{"formula": "Mn₅Si₃", "sg": "#193", "case": "Cu at the Mn position (Cu_Mn) (15-fold site), 1 in 20", "xc": "PBEsol", "remark": "doubtful", "density of states N(E) averaged over approximately E_F ± 0.4 eV [states/eV per atom]": 1.063, "electron spin polarization in an energy window around E_F [%]": -7.16, "largest on-site spin moment [μB]": 1.745}
{"formula": "In2PAs", "sg": "P4/mmm", "case": "(110) surface, 11.1 Å film", "xc": "HSE06", "work function φ [eV]": 4.83}
{"formula": "Ti₄Nb₄Zn", "sg": "#139", "xc": "PBEsol", "density of states N(E) averaged over approximately E_F ± 0.4 eV [states/eV per atom]": 1.238}
{"formula": "CaPd2GeSi", "sg": "P4/nmm", "case": "neutral Pd-on-Ca antisite, 30-atom cell, from the pure elements", "xc": "HSE06", "remark": "doubtful: it includes the strain energy of another functional's geometry", "formation energy E_f [eV]": 2.00}
{"formula": "Nb₂Pt₉Al", "sg": "#123", "case": "neutral missing Pt atom (v_Pt) (site 3 of 4), 24-atom cell, from the pure elements", "xc": "PBEsol", "formation energy E_f [eV]": 2.19}
{"formula": "MgCdZnSe3", "sg": "Imm2", "case": "(010) surface, 8.3 Å film", "xc": "PBEsol+D3(BJ)", "ionization energy [eV]": 5.86}
{"formula": "LiFeW₂O₈", "sg": "#15", "case": "neutral missing O atom (v_O) (site 3 of 4), 48-atom cell, from the pure elements", "xc": "r2SCAN", "remark": "not the ground state", "formation energy E_f [eV]": 3.94}
{"formula": "orthorhombic cesium lead tribromide", "xc": "PET-MAD-S 1.6 (machine-learned potential)", "average volume per atom [A^3/atom]": 38.5, "expt.": "volume 39.83 Å³/atom (diffraction)"}
{"formula": "ordered Sn₀.₅Ge₀.₅Te", "sg": "#160", "case": "sheet, 1 layer", "xc": "r2SCAN+rVV10", "cleavage energy [J m⁻²]": 0.42}
{"formula": "InGa₃AlP₅(100) surface", "sg": "#44", "case": "3.9 Å film", "xc": "PBEsol", "ionization energy [eV]": 5.43}
{"formula": "CsRbIrClBr5", "sg": "Imm2", "xc": "PBEsol", "density of states N(E) averaged over approximately E_F ± 0.4 eV [states/eV per atom]": 0.647, "electron spin polarization in an energy window around E_F [%]": -31.47, "largest on-site spin moment [μB]": 0.485, "energy of mixing ΔE_mix (reference states: Cs₂IrClBr₅ and Rb₂IrClBr₅, both in space group I4mm) [meV per atom]": 1.453}
{"formula": "C14 TiCr₂", "sg": "#194", "case": "Pt at the Cr position (Pt_Cr) (6-fold site), 1 in 24", "xc": "r2SCAN", "density of states N(E) averaged over approximately E_F ± 0.4 eV [states/eV per atom]": 0.722}